First-principles data

PrIF2 (R-3m) was studied in r2SCAN+rVV10 (remark: 4f levels left out), where its theoretical band gap equals 4.20 eV.
Within HSE06, aluminum nitride (R-3) is found to have a theoretical band gap of 4.68 eV. Experimentally, AlN (2H, P63mc) has a band gap of 6.2 eV (300 K).
Pa3C2As (P63/mmc) was studied in r2SCAN, where its theoretical band gap equals 0.00 eV.
Lu11CuTa4O28 (P1) was studied in r2SCANh, where its theoretical band gap equals 1.85 eV.
Within r2SCAN+rVV10, Ag2Nb3O7F3 (Cc) is found to have a theoretical band gap of 2.09 eV.
Within DD-RSH-CAM, Na3BN2 (P21/c) is found to have a theoretical band gap of 4.40 eV.
Within HSE06, Ba7Cu8IrSi16O48 (P1) is found to have a theoretical band gap of 2.32 eV.
Sc5AsS6 (P-1) was studied in HSE06, where its theoretical band gap equals 1.17 eV.
corundum-type V2O3 (R-3c) was studied in r2SCANh, where its theoretical band gap equals 1.40 eV. Experiment gives V2O3 (phase not stated) a band gap of 0.66 eV (70 K).
CaGa2Te4 (Cccm) was studied in HSE06, where its theoretical band gap equals 0.94 eV.
Within HSE06, Lu2Cr2WO12 (Fddd) is found to have a theoretical band gap of 3.74 eV.
Within r2SCAN+U+rVV10, zinc phosphorus triselenide (C2/c) is found to have a theoretical band gap of 1.99 eV.
Within HSE06, Pb15NiS32 (C2) is found to have a theoretical band gap of 0.80 eV.
Within r2SCAN, Na3SF (Im-3) is found to have a theoretical band gap of 3.36 eV.
Hf3GaN (Cmcm) was studied in HSE06, where its theoretical band gap equals 0.00 eV.
Cs2Mg25H52 (I-42m) was studied in HSE06, where its theoretical band gap equals 3.61 eV.
3R-copper gallium oxide was studied in HSEsol, where its theoretical band gap equals 2.55 eV. In the lab, it shows a band gap of 2.55 eV (powder, optical absorption).
Ba2SnGeO6 (Fm-3m) was studied in r2SCAN, where its theoretical band gap equals 0.81 eV.
Within HSE06, CuScS2 (C2/m) is found to have a theoretical band gap of 1.98 eV. When CuScS2 (P3m1) is measured, the band gap is 2.05 eV (powder, diffuse reflection spectroscopy).
B6AsP5 (P31m) was studied in an optimally tuned hybrid with spin-orbit coupling, where its theoretical band gap equals 1.87 eV.
Mg10Sb2Te7 (C2) was studied in HSE06, where its theoretical band gap equals 2.56 eV.
In2Se2S (I41/amd) was studied in HSE06, where its theoretical band gap equals 1.45 eV.
Within HSE06, Cu4TiS4 (P-43m) is found to have a theoretical band gap of 2.52 eV.
Within HSE06+D3, BiSbSeS2 (Pnma) is found to have a theoretical band gap of 1.45 eV.
Within HSE06, Zr8O3N2 (C2/m) is found to have a theoretical band gap of 0.00 eV.
SrLaSbS4 (Pnma) was studied in HSE06, where its theoretical band gap equals 2.04 eV.
Within r2SCAN, Co3Ni2AuTe2 (P3m1) is found to have a theoretical band gap of 0.00 eV.
Nb2IrAl3 (P63/mmc) was studied in r2SCAN, where its theoretical band gap equals 0.00 eV.
Within r2SCAN, Co2Ni5Si (P4/mmm) is found to have a theoretical band gap of 0.00 eV.
Within HSE06, CdZnP4 (P41) is found to have a theoretical band gap of 2.13 eV.
Within r2SCAN, Ba5Ru2O9I2 (P63/mmc) is found to have a theoretical band gap of 1.53 eV.
Within HSE06, La3CuAl2O9 (P-3c1) is found to have a theoretical band gap of 2.42 eV.